Simulation summary

In8P3As5 (R3m) by PET-MAD-S 1.6+D3(BJ) (machine-learned potential) (remark: without LO-TO splitting) => highest Γ-point phonon frequency 327 cm^-1
ScNbO4 (Cmmm) by DFT (PBEsol) (remark: without LO-TO splitting) => highest Γ-point phonon frequency 795 cm^-1
hexagonal-diamond Ge (P6_3/mmc) by GFN1-xTB (tight binding) (remark: without LO-TO splitting) => highest Γ-point phonon frequency 232 cm^-1; vs experimental value: highest zone-centre phonon = 299 cm⁻¹ (4-layer polytype, powder, Raman)
lanthanum silver selenide (LaAgSe2) (P2_12_12_1) by PET-OMat-S+D3(BJ) (machine-learned potential) (remark: without LO-TO splitting) => highest Γ-point phonon frequency 213 cm^-1
AlBPSb (R3m) by DFT (PBE) (remark: without LO-TO splitting) => highest Γ-point phonon frequency 659 cm^-1
GeBiSbS4 (I-4m2) by DFT (PBE) (remark: without LO-TO splitting) => highest Γ-point phonon frequency 228 cm^-1
cadmium zinc selenide (CdZnSe2) (P-4m2) by CHGNet 0.3.0 (machine-learned potential) (remark: without LO-TO splitting) => highest Γ-point phonon frequency 158 cm^-1
Ta3SiGe4 (P-43m) by PET-OMat-S (machine-learned potential) (remark: without LO-TO splitting) => highest Γ-point phonon frequency 306 cm^-1
CuPt-ordered InGaP2, (0001) plane strained biaxially by +2%, remaining dimensions unchanged by GFN1-xTB (tight binding) (remark: without LO-TO splitting) => highest Γ-point phonon frequency 325 cm^-1; vs experimental value: unstrained InGaP2 (alloy, F-43m): highest zone-centre phonon = 372 cm⁻¹ (infrared transmission)
PtCuAl intermetallic (F-43m) by DFT (PBE) (remark: without LO-TO splitting) => highest Γ-point phonon frequency 257 cm^-1
lead zinc telluride (PbZnTe2), 2D sheet by AM05 (remark: without LO-TO splitting) => highest Γ-point phonon frequency 205 cm^-1
Ga3Al2As3Sb2 (I-4m2), at p = 1.5 GPa by DFT (PBE) (remark: without LO-TO splitting) => highest Γ-point phonon frequency 357 cm^-1